First-principles data

| Crystal | Space group | Case | expt. | Theory | Result |
|---|---|---|---|---|---|
| ordered In0.75Ga0.25P | P-43m | - | - | GGA-PBEsol | a 5.762 Å; ρ 4.670 g/cm³; mean NN distance 2.441 Å |
| Ca3CoNiO6 | R-3c | - | - | PBE+U | a 9.117 Å; length of lattice vector c 10.56 Å |
| Ba2Pd4PAs3 | P4mm | - | - | GGA-PBE | a 4.376 Å; length of lattice vector c 11.69 Å; ρ 7.091 g/cm³; mean NN distance 2.710 Å |
| PbGeSi14 | P-42m | - | - | GGA-PBE | a 5.578 Å; length of lattice vector c 11.16 Å; ρ 3.220 g/cm³; mean NN distance 2.399 Å; min. Si–1NN distance 2.375 Å; maximum distance from Si to its first-shell neighbors 2.597 Å |
| Zn5STe4 | R3m | -1.2% biaxial strain in the (0001) plane | - | GGA-PBEsol | a 4.151 Å; length of lattice vector c 51.73 Å; ρ 5.611 g/cm³; mean NN distance 2.519 Å; min. Te–1NN distance 2.581 Å; maximum distance from Te to its first-shell neighbors 2.628 Å |
| BaPbHf2O6 | P4/mmm | -3% biaxial strain in the (001) plane | - | LDA | a 3.962 Å; length of lattice vector c 8.298 Å; ρ 10.17 g/cm³; mean NN distance 2.164 Å; min. Hf–1NN distance 1.981 Å; maximum distance from Hf to its first-shell neighbors 2.094 Å |
| Sr2Pd2In | C2/c | +4.5% biaxial strain in the (100) plane | Sr2Pd2In (C2/c): a = 10.487, b = 6.035, c = 8.306 Å (Crystal structure determination, on the paper's own axes) | r²SCAN | a 10.10 Å; b lattice parameter 6.328 Å; length of lattice vector c 8.742 Å; ρ 6.184 g/cm³; mean NN distance 2.942 Å; min. In–1NN distance 2.805 Å |
| LiCaP | P-62m | - | - | GGA-PBEsol | a 6.909 Å; length of lattice vector c 4.108 Å; ρ 2.288 g/cm³; mean NN distance 2.738 Å; min. Li–1NN distance 2.623 Å; maximum distance from Li to its first-shell neighbors 3.258 Å |
| MgS | P63mc | -1.5% biaxial strain in the (0001) plane | unstrained MgS (Fm-3m): density 2.66 g/cm³ (calculated from X-ray cell) | GGA-PBEsol | a 3.941 Å; length of lattice vector c 26.35 Å; ρ 2.112 g/cm³; mean NN distance 2.430 Å; min. Mg–1NN distance 2.427 Å; maximum distance from Mg to its first-shell neighbors 2.444 Å |
| ordered Ge0.375Si0.625 | Cmm2 | -0.8% uniaxial strain along [010] | - | r²SCAN | a 7.804 Å; b lattice parameter 7.745 Å; length of lattice vector c 5.532 Å; ρ 3.559 g/cm³; mean NN distance 2.371 Å; min. Si–1NN distance 2.357 Å |
| LaCo2GeSi | I4mm | - | - | GGA-PBE | a 4.017 Å; length of lattice vector c 10.34 Å; ρ 7.117 g/cm³; mean NN distance 2.477 Å; min. Ge–1NN distance 2.372 Å; maximum distance from Ge to its first-shell neighbors 2.372 Å |
| Co2Pt3Si10 | I4/mmm | - | - | r²SCAN | a 3.860 Å; length of lattice vector c 29.06 Å; ρ 7.547 g/cm³; mean NN distance 2.373 Å; min. Si–1NN distance 2.313 Å; maximum distance from Si to its first-shell neighbors 2.729 Å |